Simulation summary

Calculations on YTaSe2S4 (space group Pm) with PBE+D3(BJ) yield a calculated bandgap energy of 0.00 eV. Calculations on a (110)-oriented ScAlN₂ surface (space group P4/mmm) (8.6 Å thin film) with LDA (VWN) yield a calculated bandgap energy of 1.25 eV. With PBEsol, we obtain for a (100)-oriented ZrO₂ surface (space group Pca2₁) (10.5 Å thin film) a calculated bandgap energy of 3.55 eV. In the lab, bulk ZrO2 (phase not stated) shows a band gap of 5.68 eV. Calculations on a (112̄0)-oriented wurtzite AlP surface (space group P6₃mc) (3.9 Å thin film) with LDA yield a calculated bandgap energy of 2.16 eV. Measurements on bulk AlP (phase not stated) find a band gap of 2.5 eV (rounded value). Calculations on Li2AlInW4O16 (space group C2) with PBE yield a calculated bandgap energy of 2.96 eV. Calculations on the (11-20) surface of LiInTe2 (space group P3m1) (9.0 Å film) with HSE06+D3(BJ) yield a calculated bandgap energy of 1.87 eV. In experiments on bulk LiInTe2 (tetragonal, I-42d), the band gap is 1.5 eV (direct). Calculations on β-Si₃N₄ with GLLB-SC yield a calculated bandgap energy of 7.25 eV. Measurements on Si3N4 (Fd-3m) find a band gap of 4.85 eV (powder, soft X-ray emission and absorption). With PBE, we obtain for a nanosheet of WMoS₄ (space group Pm) (N = 2 layers) a calculated bandgap energy of 1.22 eV. Measurements on WMoS4 (alloy, P63/mmc) find a band gap of 2.2 eV (1 layer, 300 K, scanning tunnelling spectroscopy). With AM05, we obtain for TaMoN₂ (space group P3̄m1) a calculated bandgap energy of 0.00 eV. Calculations on a (110)-oriented SnS surface (space group Pnma) (3.8 Å thin film) with PBEsol yield a calculated bandgap energy of 0.86 eV. When bulk SnS (herzenbergite, Pnma) is measured, the band gap is 1.1 eV (indirect). Calculations on Ta3C2P (space group R32) with PBEsol yield a calculated bandgap energy of 0.00 eV. With PBEsol, we obtain for a (010)-oriented IrGe surface (space group Pnma) (7.1 Å thin film) a calculated bandgap energy of 0.00 eV. When bulk IrGe (Pnma) is measured, the band gap is 0 eV (a metal, no gap). Calculations on Al₅Ga₃B₂As₁₀ (space group R3m) with PBE (remark: doubtful: the gap is so narrow that the bands may be crossed or inverted) yield a calculated bandgap energy of 0.03 eV. With PBEsol, we obtain for a (110)-oriented AlRhCo₂ surface (space group Pmmm) (6.3 Å thin film) a calculated bandgap energy of 0.00 eV. Calculations on the (10-10) surface of layered hexagonal AlN (space group P63/mmc) (8.6 Å film) with PBE yield a calculated bandgap energy of 1.76 eV. As measured, bulk AlN (P63mc) has a band gap of 6.28 eV. With AM05, we obtain for YAl₂N₃ (space group Pmmm) a calculated bandgap energy of 1.30 eV. With PBE, we obtain for a (010)-oriented GeSi₅ surface (space group Imm2) (slab thickness 17.4 Å, H-passivated) a calculated bandgap energy of 0.81 eV. With r²SCAN, we obtain for a sheet of Ga3Te2Se a calculated bandgap energy of 1.84 eV. With rev-vdW-DF2, we obtain for a (100)-oriented NbP₂ surface (space group C2/m) (11.6 Å thin film) a calculated bandgap energy of 0.00 eV. With HSE06@PBE, we obtain for a sheet of HfZrS4 (space group P2/m) (3 layers) a calculated bandgap energy of 1.92 eV. With HSE06, we obtain for In₂Ga₂PAs₂Sb (space group Pm) (remark: doubtful: the step to a band edge, which was taken from another method's bands, may not hold here) a calculated bandgap energy of 0.00 eV. Calculations on Be4SeS3 (space group P-43m) with HSE06@PBE yield a calculated bandgap energy of 3.59 eV. With LDA, we obtain for Ga4PSb3 (space group Amm2) a calculated bandgap energy of 0.00 eV. Calculations on a (111)-oriented YB₆ surface (space group Pm3̄m) (11.7 Å thin film) with r²SCAN yield a calculated bandgap energy of 0.00 eV.